PBEsol gives Ni₃Co₃Cu₂ (P4̄m2) a density of states within about 0.2 eV of the Fermi level of 1.302 states/eV per atom, a spin polarisation near the Fermi level of -74.17 % and a largest spin moment on one atom of 1.693 μB.
PBE predicts that In₄SiGe₃O₁₄ (R3̄m) (uniaxially strained by -3% along [11̄00], zero transverse strain) has an energy relative to the unstrained cell of 9.669 meV/atom and a uniaxial stress, positive in tension of -10.14 GPa.
In the lab, Ta2O5 (Amm2) shows a band gap of 4.0 eV (powder, diffuse reflectance). PBEsol predicts that Ta₂O₅ (P1̄) has a calculated band gap of 2.15 eV.
LAK predicts that Ca₃AsSb (Pmm2) (biaxially strained by -1% in the (001) plane) (remark: doubtful) has a hole mass (harmonic mean over directions) of 1.498 m_e.
MACE-MPA-0 (machine-learned potential) gives HfPbBa₂O₆ (Fm3̄m) (same cell size and shape as Ba₂PbTiO₆) a lowest optical phonon at the zone centre (negative if imaginary) of -105.0 cm⁻¹.
PBE0@PBE gives a two-dimensional (2D) nanosheet of ordered SnS₀.₅Se₁.₅ an ionization energy of 6.90 eV.
PBE predicts that Al₂GaBN₄ (Pm) has a calculated band gap of 3.55 eV.
PBEsol gives HgLi₄GeO₄ (C2/m) (at 6 GPa) a lattice constant a of 12.52 Å, a lattice constant b of 2.854 Å, a lattice constant c of 5.709 Å, a density of 6.103 g/cm³, a mean distance to the nearest neighbour of 1.899 Å and a shortest distance from Hg to its first shell of neighbours of 1.993 Å.
CHGNet 0.3.0 (machine-learned potential) predicts that Ti₄CN₃ (R3̄m) (biaxially strained by -3% in the (0001) plane) has an energy relative to the unstrained cell of 17.93 meV/atom and a mean in-plane stress, positive in tension of -10.32 GPa.
mBJ gives Sn₂GeSiO₈ (C2) (ε_[100] = -1.5%, uniaxial) a calculated band gap of 4.76 eV.
PBEsol predicts that Ti2SiGe (Pmmm) (+2.4% biaxial strain in the (100) plane) has a density of states within about 0.2 eV of the Fermi level of 0.633 states/eV per atom, an energy relative to the unstrained cell of 10.34 meV/atom and a mean in-plane stress, positive in tension of 4.294 GPa.
LDA predicts that Ni₆FeMn (P4/mmm) (+1.5% biaxial strain in (100), no Poisson relaxation) has a density of states within about 0.2 eV of the Fermi level of 0.717 states/eV per atom, a spin polarisation near the Fermi level of -42.43 % and a largest spin moment on one atom of 3.500 μB.
PBEsol predicts that HfZr2O6 (C2) has an electron effective mass of 0.63 electron masses.
r2SCAN+D3(BJ)-ATM predicts that In2SbP (P-4m2) has a shear modulus (Hill average) of 26.89 GPa, a Young's modulus (Hill average) of 69.53 GPa, an elastic constant C11 of 99.29 GPa, an elastic constant C12 of 24.80 GPa, an elastic constant C13 of 43.59 GPa and an elastic constant C33 of 80.66 GPa.
PBEsol gives Li₂YB₂C (I4/mmm) a density of 3.013 g/cm³, a mean distance to the nearest neighbour of 1.928 Å, a lattice constant a of 3.525 Å, a lattice constant c of 12.10 Å and a mean distance from the Li site to its 4 nearest neighbours of 2.366 Å.
PBEsol gives Al4AsSb3 (P-43m) an electron effective mass of 0.17 electron masses.